DFT results

Compound  Symmetry  measured  Theory  Result
monoclinic PrBiHf<sub>2</sub>O<sub>7</sub>  P2<sub>1</sub>  -  Boltzmann equation in r2SCAN  share of the lattice thermal conductivity that is tunnelling between modes in r2SCAN at 300 K 44 %; ratio of the best direction's lattice thermal conductivity to the worst's at 300 K by the Boltzmann equation in r2SCAN 1.70; lattice thermal conductivity in its worst direction at 300 K by the Boltzmann equation in r2SCAN 1.03 W/(m K); mean width of the phonons, as a share of their frequency, in r2SCAN at 300 K 3.9 %; mean lattice thermal conductivity at 300 K by the Boltzmann equation in r2SCAN 1.37 W/(m K)
epsilon-VO(PO<sub>4</sub>)  Cc  -  Boltzmann equation in r2SCAN  share of the lattice thermal conductivity that is tunnelling between modes in r2SCAN at 300 K 7.00 %; ratio of the best direction's lattice thermal conductivity to the worst's at 300 K by the Boltzmann equation in r2SCAN 2.57; lattice thermal conductivity in its worst direction at 300 K by the Boltzmann equation in r2SCAN 3.51 W/(m K); mean width of the phonons, as a share of their frequency, in r2SCAN at 300 K 1.6 %; mean lattice thermal conductivity at 300 K by the Boltzmann equation in r2SCAN 5.36 W/(m K)
tetragonal Tl<sub>2</sub>GaGe<sub>2</sub>Si<sub>2</sub>BO<sub>12</sub>  I4<sub>1</sub>  -  Boltzmann equation in r2SCAN  share of the lattice thermal conductivity that is tunnelling between modes in r2SCAN at 300 K 80 %; ratio of the best direction's lattice thermal conductivity to the worst's at 300 K by the Boltzmann equation in r2SCAN 1.16; lattice thermal conductivity in its worst direction at 300 K by the Boltzmann equation in r2SCAN 0.76 W/(m K); mean width of the phonons, as a share of their frequency, in r2SCAN at 300 K 6.1 %; mean lattice thermal conductivity at 300 K by the Boltzmann equation in r2SCAN 0.80 W/(m K)
tetragonal Mg<sub>2</sub>CdAs<sub>2</sub>  I4<sub>1</sub>/acd  -  Boltzmann equation in r2SCAN  share of the lattice thermal conductivity that is tunnelling between modes in r2SCAN at 300 K 19 %; ratio of the best direction's lattice thermal conductivity to the worst's at 300 K by the Boltzmann equation in r2SCAN 1.18; lattice thermal conductivity in its worst direction at 300 K by the Boltzmann equation in r2SCAN 1.24 W/(m K); mean width of the phonons, as a share of their frequency, in r2SCAN at 300 K 2.7 %; mean lattice thermal conductivity at 300 K by the Boltzmann equation in r2SCAN 1.38 W/(m K)
monoclinic TlAl<sub>3</sub>Te<sub>5</sub>  P2<sub>1</sub>  -  Boltzmann equation in r2SCAN  share of the lattice thermal conductivity that is tunnelling between modes in r2SCAN at 300 K 30 %; ratio of the best direction's lattice thermal conductivity to the worst's at 300 K by the Boltzmann equation in r2SCAN 2.46; lattice thermal conductivity in its worst direction at 300 K by the Boltzmann equation in r2SCAN 0.20 W/(m K); mean width of the phonons, as a share of their frequency, in r2SCAN at 300 K 5.5 %; mean lattice thermal conductivity at 300 K by the Boltzmann equation in r2SCAN 0.36 W/(m K)
rhombohedral TlPb<sub>6</sub>BiNiSi<sub>6</sub>O<sub>21</sub>  R32  -  Boltzmann equation in r2SCAN  share of the lattice thermal conductivity that is tunnelling between modes in r2SCAN at 300 K 59 %; mean width of the phonons, as a share of their frequency, in r2SCAN at 300 K 5.6 %
ferroelectric orthorhombic ZrO<sub>2</sub>  -  ZrO2 (phase not stated): thermal conductivity = 0.0195 W/(cm K), or 1.95 W/(m K) (ceramic, 298 K)  Boltzmann equation in r2SCAN  share of the lattice thermal conductivity that is tunnelling between modes in r2SCAN at 300 K 6.00 %; ratio of the best direction's lattice thermal conductivity to the worst's at 300 K by the Boltzmann equation in r2SCAN 1.25; lattice thermal conductivity in its worst direction at 300 K by the Boltzmann equation in r2SCAN 7.78 W/(m K); mean width of the phonons, as a share of their frequency, in r2SCAN at 300 K 1.9 %; mean lattice thermal conductivity at 300 K by the Boltzmann equation in r2SCAN 8.57 W/(m K)
γ-Y<sub>2</sub>Si<sub>2</sub>O<sub>7</sub>  -  Y2Si2O7 (C2/m): thermal conductivity = 6.5 W/(m K) (polycrystal, 295 K, TDTR on single grains)  Boltzmann equation in r2SCAN  share of the lattice thermal conductivity that is tunnelling between modes in r2SCAN at 300 K 7.00 %; ratio of the best direction's lattice thermal conductivity to the worst's at 300 K by the Boltzmann equation in r2SCAN 1.25; lattice thermal conductivity in its worst direction at 300 K by the Boltzmann equation in r2SCAN 5.25 W/(m K); mean width of the phonons, as a share of their frequency, in r2SCAN at 300 K 1.8 %; mean lattice thermal conductivity at 300 K by the Boltzmann equation in r2SCAN 5.85 W/(m K)
monoclinic ZnRuO<sub>4</sub>  P2/c  -  Boltzmann equation in r2SCAN  share of the lattice thermal conductivity that is tunnelling between modes in r2SCAN at 300 K 7.00 %; mean width of the phonons, as a share of their frequency, in r2SCAN at 300 K 2.5 %